{"formula": "MnAl (manganese aluminum)", "sg": "No. 221", "case": "+0.5% biaxial strain parallel to (110)", "xc": "HSE06", "calculated band gap [eV]": 0.00}
{"formula": "titania(B)", "case": "uniaxially strained by -1% along [100]", "xc": "TPSS", "calculated band gap [eV]": 2.84, "lab value": "TiO2 (TiO2 (B), C2/m): band gap = 3.0 eV (n-type)"}
{"formula": "zinc aluminum gallium oxide (Zn4AlGaO7)", "sg": "No. 194", "xc": "HSE06", "calculated band gap [eV]": 3.04}
{"formula": "lead tin selenide (PbSn4Se5)", "sg": "No. 12", "case": "+1.2% biaxial strain parallel to (001)", "xc": "GAM", "remark": "doubtful: so small a gap may close between the k-points", "calculated band gap [eV]": 0.08}
{"formula": "palladium indium bismuth antimonide (Pd6In2BiSb)", "sg": "No. 187", "case": "using the Ni6In2BiSb cell parameters", "xc": "optPBE-vdW", "calculated band gap [eV]": 0.00}
{"formula": "Zr5TaRu8Ga2", "sg": "P2/m", "case": "+0.8% biaxial strain in the (100) plane", "xc": "HSE06", "calculated band gap [eV]": 0.00}
{"formula": "Mg3S2Te", "sg": "No. 186", "xc": "HSE06", "calculated band gap [eV]": 2.33}
{"formula": "molybdenum iridium oxide (Mo2IrO6)", "sg": "No. 164", "case": "under 5 GPa pressure", "xc": "HSE06", "remark": "not the ground state", "calculated band gap [eV]": 0.00}
{"formula": "strontium calcium aluminum oxide (SrCa2Al4O9)", "sg": "No. 155", "xc": "evGW0@r2SCAN", "calculated band gap [eV]": 5.28}
{"formula": "intermetallic ZrIr2Pt", "sg": "No. 123", "xc": "HSE06", "calculated band gap [eV]": 0.00}
{"formula": "ordered SnS0.25Se0.5Te0.25", "sg": "No. 123", "xc": "PBEsol", "calculated band gap [eV]": 0.00}
{"formula": "CuMoO4 (copper(II) molybdate)", "sg": "No. 63", "case": "uniaxial [100] strain of +2.4%, laterally clamped", "xc": "evGW0@r2SCAN", "calculated band gap [eV]": 4.15}
{"formula": "NbWZr2S8", "sg": "P3m1", "xc": "PBEsol", "calculated band gap [eV]": 0.00}
{"formula": "ordered Cd0.75Zn0.25S", "sg": "No. 166", "xc": "r2SCAN", "calculated band gap [eV]": 0.57}
{"formula": "ordered In0.25Ga0.75N", "sg": "No. 160", "xc": "DD-RSH-CAM", "calculated band gap [eV]": 1.80, "lab value": "In0.25Ga0.75N (alloy, wurtzite, P63mc): band gap = 2.71 eV (film, spectroscopic ellipsometry)"}
{"formula": "trirutile zinc tantalate", "case": "+1% biaxial strain parallel to (100)", "xc": "HSE06", "calculated band gap [eV]": 4.37, "lab value": "unstrained ZnTa2O6 (Pbcn): band gap = 4.36 eV"}
{"formula": "barium cobalt copper nitride (Ba2CoCuN2)", "sg": "No. 47", "case": "using the Ca2CoCuN2 cell parameters", "xc": "HSE06", "calculated band gap [eV]": 0.00}
{"formula": "GaAlSe2", "sg": "I4/mcm", "case": "+1.5% biaxial strain in the (001) plane", "xc": "SCAN+rVV10", "calculated band gap [eV]": 0.25}
{"formula": "C7Cl5N", "sg": "Pc", "xc": "MVS", "calculated band gap [eV]": 3.44}
{"formula": "SnPt2S4Se2", "sg": "No. 156", "case": "-0.75% biaxial strain parallel to (0001)", "xc": "LDA", "calculated band gap [eV]": 0.59}
{"formula": "CsGeO6Cl", "sg": "No. 149", "case": "uniaxially strained by -1.6% along [11-20]", "xc": "PBEsol", "calculated band gap [eV]": 1.86}
{"formula": "YMnC2", "sg": "Cmcm", "case": "spins up-down-up-down", "xc": "HSEsol", "calculated band gap [eV]": 0.00}
{"formula": "YHfNO2", "sg": "No. 24", "xc": "DSH", "calculated band gap [eV]": 4.13}
{"formula": "C14H16Cl2N2O6", "sg": "No. 2", "xc": "rVV10", "calculated band gap [eV]": 1.37}